InSSbTe2 [Pm, #6], fixed BiSbSTe2 cell | DFT-PBEsol (remark: doubtful: the gap is so narrow that the bands may be inverted) | electron effective mass: 0.29 mₑ
Co3Fe5 [Im-3m, #229], (001) biaxial strain, ε = +0.8% | DFT-PBEsol | density of states N(E) averaged over approximately E_F ± 0.2 eV: 0.485 states/eV per atom | spin polarization ratio near the Fermi energy: -34.28 % | highest spin moment of any atom: 2.659 Bohr magnetons | energy relative to the unstrained structure: 1.245 meV atom⁻¹ | average of the two in-plane principal stresses (tension taken as positive): 2.494 GPa
PdPtCo2O4 [P2/m], +1.5% biaxial strain in the (010) plane | DFT-PBE | maximum distance from Pd to its first-shell neighbors: 2.050 Å | strain component in the direction normal to (010): -1.159 %
NbO6Sr2Ti [P4/mmm, #123], uniaxial strain ∥ [100]: +1% | DFT-PBE | density of states N(E) averaged over approximately E_F ± 0.2 eV: 0.206 states/eV per atom | energy relative to the unstrained structure: 1.027 meV atom⁻¹ | tension-positive uniaxial stress: 2.781 GPa
Ga2HgS4 [P1, #1] | SevenNet-l3i5 (machine-learned potential) | incompressibility: 38 GPa [observed: Ga2HgS4 (defect chalcopyrite, I-4): bulk modulus 48.1 GPa (powder, high-pressure experiment)]
ZnSiN2 [P3m1] | PET-MAD-S 1.6 (machine-learned potential) | E_f: -0.68 eV atom⁻¹
ordered ZrS1.5Se0.5 [P3m1, #156] | DFT (LDA) | hole eff. mass (directional harmonic avg.): 0.286 mₑ
Al2NP [P3m1] | DFT (r2SCAN) | Hill shear modulus: 68.37 GPa | Young's modulus (Voigt–Reuss–Hill average): 173.0 GPa | C11: 210.6 GPa | C12: 76.05 GPa | C13: 65.17 GPa | C33: 278.0 GPa
GeMgO6Sn2 [R3, #146] | DFT-PBEsol | calculated E_g: 1.90 eV
O2Ti [P3221, #154], under biaxial strain of +1.6% in the (0001) plane, other dimensions fixed | DFT-PBE | energy relative to the unstrained structure: 4.602 meV atom⁻¹ | average of the two in-plane principal stresses (tension taken as positive): 2.487 GPa
Ir2O7Sr3 [Ccce, #68], uniaxial strain ∥ [100]: -2% | DFT (r2SCAN) (remark: doubtful) | density of states N(E) averaged over approximately E_F ± 0.4 eV: 0.511 states/eV per atom
palmierite-type Ba3Nb2O8, uniaxial strain ∥ [1-100]: +3% | DFT (r2SCAN) | a-axis lattice constant: 6.184 Å | lattice parameter c: 21.21 Å | D_calc: 5.251 g/cc | mean nearest-neighbour (NN) spacing: 2.029 Å | shortest Ba–X distance (X in the first shell): 2.559 Å | maximum distance from Ba to its first-shell neighbors: 2.798 Å [observed: unstrained Ba3Nb2O8 (R-3m): a = 6.048, c = 21.289 Å (diffraction)]
HgSe2Sn [P-6m2, #187] | rVV10 | density of states N(E) averaged over approximately E_F ± 0.2 eV: 0.232 states/eV per atom
S5SeSnW2, sheet | DFT-PBEsol (remark: doubtful) | electron affinity (EA): 5.29 eV
AlI2In2Pd3 [I-4m2, #119] | PBE+D3(BJ) | E_f: -0.46 eV atom⁻¹
Ba3BiN [Pm-3m, #221] | DFT-PBEsol | mean atomic volume: 33.5 Å³ per atom